DFT results

crystal & space group & case & expt. & theory & remark & result \\
\hline
trimanganese silicide (Mn3Si) & Pm-3n & - & Mn3Si (Fm-3m): ordered moment 0.19 μB (single crystal, for Mn, single-crystal neutron diffraction) & DFT (LDA) & - & near-Fermi-level density of states (DOS, window half-width ≈ 0.4 eV) 1.512 states/eV per atom; electron spin polarization in an energy window around EF 12.17 %; max. atomic spin moment ms 0.284 Bohr magnetons \\
WPtMo2S8 & P-6m2 & - & - & DFT (LDA) & - & near-Fermi-level density of states (DOS, window half-width ≈ 0.4 eV) 0.249 states/eV per atom \\
Y6BiO12 & R-3 & - & - & DFT (r2SCAN) & - & near-Fermi-level density of states (DOS, window half-width ≈ 0.4 eV) 0.577 states/eV per atom \\
ordered CrSn1.5Ge0.5 & Amm2 & - & - & optB88-vdW & - & near-Fermi-level density of states (DOS, window half-width ≈ 0.4 eV) 0.646 states/eV per atom; E_mix (ref. CrSn2 and CrGe2, both I4/mmm) 30.01 meV/atom \\
ordered GeS1.5Te0.5 & Pmn21 & - & - & OFR2 & - & near-Fermi-level density of states (DOS, window half-width ≈ 0.4 eV) 0.233 states/eV per atom \\
Al5Sb3O3 & Pmm2 & - & - & DFT (r2SCAN) & - & near-Fermi-level density of states (DOS, window half-width ≈ 0.4 eV) 0.083 states/eV per atom \\
CaZnCdGaAl & C2 & - & - & BEEF-vdW & - & near-Fermi-level density of states (DOS, window half-width ≈ 0.4 eV) 0.339 states/eV per atom; E_mix (ref. CaZn2GaAl and CaCd2GaAl, both Imm2) 15.47 meV/atom \\
YNbSe4 & C2/c & +2% biaxial strain in the (010) plane & - & DFT (LDA) & - & near-Fermi-level density of states (DOS, window half-width ≈ 0.4 eV) 0.155 states/eV per atom \\
Y3AgZn2 & P4/mmm & - & - & DFT (LDA) & - & near-Fermi-level density of states (DOS, window half-width ≈ 0.4 eV) 0.902 states/eV per atom \\
TiMoCN & P31m & - & - & DFT (r2SCAN) & - & near-Fermi-level density of states (DOS, window half-width ≈ 0.4 eV) 0.444 states/eV per atom \\
SbP3 & P1 & - & - & r2SCAN+D3(BJ) & - & near-Fermi-level density of states (DOS, window half-width ≈ 0.4 eV) 0.084 states/eV per atom; highest zone-center phonon frequency of the computed cell 445.8 cm⁻¹ \\
Pd2AgAu & P2/m & - & - & BEEF-vdW & - & near-Fermi-level density of states (DOS, window half-width ≈ 0.4 eV) 0.667 states/eV per atom; E_mix (ref. PdAg and PdAu, both R-3m) -14.60 meV/atom \\
Mg3Sc6Hf2Ti & Cmmm & - & - & DFT-PBEsol & doubtful: it relaxed to a cell whose proportions differ from the given one's by over 8% & near-Fermi-level density of states (DOS, window half-width ≈ 0.4 eV) 1.106 states/eV per atom; isotropic shear modulus μ (Hill approximation) 34.11 GPa; modulus of elasticity (Hill average) 86.38 GPa; highest zone-center phonon frequency of the computed cell 243.4 cm⁻¹; E_mix (ref. MgSc2Hf and MgSc2Ti, both P4/mmm) 4.678 meV/atom; isotropic Poisson ratio (VRH) 0.266 \\
HfMoSn2S8 & C2/m & at 0.5 GPa & - & HSE03 & - & near-Fermi-level density of states (DOS, window half-width ≈ 0.4 eV) 0.329 states/eV per atom \\
LaCoGe & P4/nmm & - & - & hybrid DFT (HSE06) & - & near-Fermi-level density of states (DOS, window half-width ≈ 0.4 eV) 0.286 states/eV per atom; electron spin polarization in an energy window around EF -3.72 %; max. atomic spin moment ms 1.952 Bohr magnetons \\
Nb6CN5 & R32 & - & - & DFT (LDA) & - & near-Fermi-level density of states (DOS, window half-width ≈ 0.4 eV) 0.317 states/eV per atom \\